DFT results

Task: estimate the r2SCAN+U+rVV10 result for monoclinic RbCaMnI$_5$ (space group C2/c).
Answer: atomic volume 44 Å^3/atom

Q: What does DFT (r2SCAN) give for orthorhombic FeCo$_3$ (space group Pmma)?
A: The atomic volume is 11 Å^3/atom.

Q: What does r2SCAN+U give for trigonal AgMnCrCl$_6$ (space group P$\bar{3}$1c)?
A: The atomic volume is 23 Å^3/atom.

Q: What does DFT (r2SCAN) give for rhombohedral CaAg$_6$F$_8$ (space group R$\bar{3}$)?
A: The atomic volume is 15 Å^3/atom.

Q: What does r2SCAN+rVV10 give for monoclinic Te (space group C2/m)?
A: The atomic volume is 32 Å^3/atom.
Experimentally, Te (P3121) has a volume of 34.00 Å³/atom (diffraction).

Task: estimate the DFT (r2SCAN) result for hexagonal MnFeGa (space group P6$_3$/mmc).
Answer: atomic volume 13 Å^3/atom

Q: What does r2SCAN+rVV10 give for orthorhombic BaCuBi$_2$ (space group Cmcm)?
A: The atomic volume is 30 Å^3/atom.

Task: estimate the r2SCAN+U result for Li8MnO6 (space group R-3).
Answer: atomic volume 8 Å^3/atom

Task: estimate the DFT (r2SCAN) result for orthorhombic BaMg$_4$Al (space group Pmma).
Answer: atomic volume 28 Å^3/atom

Task: estimate the r2SCAN+rVV10 result for monoclinic NiPt$_3$Te$_8$ (space group C2/m).
Answer: atomic volume 24 Å^3/atom

Q: What does DFT (r2SCAN) give for monoclinic Tl$_3$Cr$_2$HfS$_6$ (space group C2/m)?
A: The atomic volume is 22 Å^3/atom.

Task: estimate the DFT (r2SCAN) result for orthorhombic SrBi$_4$Ti$_4$O$_{15}$.
Answer: atomic volume 13 Å^3/atom

Task: estimate the r2SCAN+U result for tetragonal CoSO$_4$ (space group I$\bar{4}$).
Answer: atomic volume 15 Å^3/atom
When CoSO4 (Pnma) is measured, the volume is 11.45 Å³/atom (diffraction).

Q: What does DFT (r2SCAN) give for Ca2Pd4SnGe3 (space group P-4m2)?
A: The atomic volume is 20 Å^3/atom.

Task: estimate the r2SCAN+rVV10 result for tetragonal Rb$_2$Mg$_2$BiSb (space group P4mm).
Answer: atomic volume 34 Å^3/atom

Task: estimate the DFT (r2SCAN) result for orthorhombic La$_6$Ir$_4$Ag (space group Cmcm).
Answer: atomic volume 28 Å^3/atom